Simulation summary

* Ca7Ni12TiO32 (Cm): r2SCAN+U formation energy -1.6 eV/atom
* ZnAl2S4 (I-4): DD-RSH-CAM with spin-orbit coupling computed band gap 5.0 eV [observed: ZnAl2S4 (spinel, Fd-3m): band gap 3.42 eV]
* Co2Pd3 (R-3m), (01-15) surface: DFT-r2SCAN surface energy 1.4 J/m2
* chalcopyrite magnesium germanium arsenide: the study of doping limits (r2SCAN+rVV10, against HSE06's band edges) p-type doping limit above the valence-band top 0.14 eV, n-type doping limit below the conduction-band bottom 0.17 eV
* ordered In₀.₅Ga₁.₅O₃ (P1̄), aluminum-for-indium substitution (AlIn): r2SCAN, against HSE06's band edges defect's donor level, below the conduction-band bottom 2.96 eV, defect's deepest level, from the nearer band edge 0.80 eV
* MgAg₂SiS₄ (I4̄): DFT-r2SCAN magnetic moment 0.0 μB/atom
* Rh3SnB (Pm-3m): DFT-r2SCAN magnetic moment 0.0 μB/atom
* PrRbTe₄ (P4/nbm): DFT-r2SCAN volume 38 Å³/atom [observed: volume 36.39 Å³/atom (diffraction)]